First-principles data

| compound | symmetry | experiment | theory | enthalpy of formation [eV/atom] |
|---|---|---|---|---|
| Cl10K4OW2 | No. 139 | - | r2SCAN+U+rVV10 | -1.77 |
| Al2S4Ti | No. 63 | - | r2SCAN+rVV10 | -1.34 |
| Si8Sr | No. 164 | - | r2SCAN | -0.10 |
| FeO5RuSc | No. 14 | - | r2SCAN+U | -2.09 |
| In2N4SiZn | No. 31 | - | r2SCAN | -0.50 |
| NbIn5Al | Cmcm | - | r2SCAN | -0.06 |
| HgNi6O7 | No. 164 | - | r2SCAN+U | -1.11 |
| AsCa4S4Sc | No. 139 | - | r2SCAN | -2.24 |
| Al3H4NiO8 | No. 31 | - | r2SCAN+U | -2.17 |
| Mg2O4S2 | No. 19 | - | r2SCAN+rVV10 | -2.01 |
| SmMn2Ge2 | I4/mmm | - | r2SCAN | -0.62 |
| Ge2MnPd | No. 10 | - | r2SCAN | -0.19 |
| Mg2(CH2O2N)(BO3) | No. 40 | - | r2SCAN+rVV10 | -1.92 |
| BeGa2Mn9Ti6 | No. 5 | - | r2SCAN | -0.17 |
| ZrGe3 | Pmma | - | r2SCAN | -0.34 |
| Y3Rh2Sb3 | P21/m | - | r2SCAN | -1.17 |
| Al2NiO5 | No. 58 | - | r2SCAN+U | -2.27 |
| CoPdSr | No. 129 | - | r2SCAN | -0.05 |
| CaO4U | No. 29 | CaO4U (R-3m): formation enthalpy = -2002 kJ/mol | r2SCAN | -3.42 |
| Fe2HfPt5 | No. 123 | - | r2SCAN | -0.73 |
| S6Sc2SrTi | No. 12 | - | r2SCAN+rVV10 | -2.06 |
| KPPb | No. 186 | - | r2SCAN+rVV10 | -0.39 |
| HfNiSe4 | No. 194 | - | r2SCAN+rVV10 | -0.83 |
| Ba5Pb2Te4 | No. 166 | - | optB86b-vdW | -1.45 |
| Ir3Si4W | No. 12 | - | r2SCAN | -0.58 |
| H6LaY2 | No. 189 | - | r2SCAN | -0.54 |
| CuV8O20 | Pmm2 | - | r2SCAN | -2.38 |
| AlMn8Nb4Sn3 | No. 221 | - | r2SCAN+rVV10 | -0.17 |
| CoFe2 | No. 164 | - | r2SCAN | -0.16 |
| Si3Zr | No. 51 | - | r2SCAN | -0.19 |
| HfSn3Ta2 | No. 12 | - | r2SCAN | -0.18 |
| Ba3NF3 | P21/m | - | r2SCAN | -2.88 |